Simulation summary

We ran MACE-MPA-0 (machine-learned potential) on SrPbZr$_{2}$O$_{6}$ (space group Pmm2) and found that its min. optical phonon freq. at Γ (imag. as negative) is 50.21 cm^-1. When Rb$_{2}$CoSi$_{2}$O$_{6}$ (space group C222$_{1}$) is calculated with PBE+U, the heat of formation is -2.64 eV atom⁻¹. We ran MACE-MPA-0 (machine-learned potential) on IrCo$_{2}$Ni (space group P4/mmm) (under 12 GPa) and found that its min. optical phonon freq. at Γ (imag. as negative) is 122.9 cm^-1. We ran HSE06 on ordered K$_{0.5}$Li$_{0.5}$Se (space group P6$_{3}$/mmc) (keeping the KLiS$_{2}$ lattice) and found that its calculated E$_{g}$ (direct) is 1.003 eV. When AuAlTe2 (space group R-3m) is calculated with PET-OMAD-S (machine-learned potential), the shear modulus (VRH average) is 24.50 GPa, the E$_{Hill}$ is 66.74 GPa, the single-crystal elastic constant C11 is 115.8 GPa, the single-crystal elastic constant C12 is 55.85 GPa, the single-crystal elastic constant C13 is 70.03 GPa and the single-crystal elastic constant C33 is 100.9 GPa. When alpha′-CoFe (under 4.5 GPa) is calculated with SevenNet-0 (machine-learned potential), the cell volume per atom is 10.1 Å³ per atom. Measurements on CoFe (Pm-3m) at ambient pressure find a volume of 11.66 Å³/atom (diffraction). We ran GFN1-xTB (tight binding) on ordered Si$_{0.5}$Ge$_{0.5}$ (space group Cm) (under 1 GPa) and found that its cell volume per atom is 23.6 Å³ per atom. We ran PBE+D3(BJ) on ordered InSe$_{0.5}$S$_{0.5}$ (space group R3m) and found that its min. optical phonon freq. at Γ (imag. as negative) is 42.00 cm^-1. When ZnCd$_{2}$Hg$_{3}$S$_{3}$Te$_{3}$ (space group Cm) is calculated with PET-OMat-S (machine-learned potential), the heat of formation is -0.31 eV atom⁻¹. When LiZnAuSn (space group F-43m) (under 6 GPa) is calculated with LDA, the cell volume per atom is 15.7 Å³ per atom. When KO$_{4}$Cl (space group F-43m) (under 1.5 GPa) is calculated with PBEsol, the cell volume per atom is 16.3 Å³ per atom. When KO4Cl (F-43m) at ambient pressure is measured, the volume is 17.37 Å³/atom (diffraction). We ran r2SCAN on Sr$_{5}$V$_{5}$Si$_{6}$ (space group Cm) and found that its electronic density of states near the Fermi level (within about 0.4 eV) is 0.486 states/eV per atom. When FeAl (space group Pm-3m) is calculated with EAM (force field), the shear modulus (VRH average) is 38.46 GPa and the E$_{Hill}$ is 99.39 GPa. Measurements on it find a Young's modulus of 263 GPa (ordered bcc). We ran PBE on Mn$_{2}$PBr (space group R-3m) and found that its effective mass of electrons is 0.69 mₑ. When wurtzite GaAs (space group P63mc) is calculated with PBEsol0, the calculated energy gap is 1.67 eV. In experiments on GaAs (sphalerite, F-43m), the band gap is 1.43 eV (at Γ). When Li$_{3}$Mg (space group Fm-3m) is calculated with PBE, the electronic density of states near the Fermi level (within about 0.2 eV) is 0.538 states/eV per atom and the mean carrier speed at the Fermi energy is 7.352 10⁵ m/s.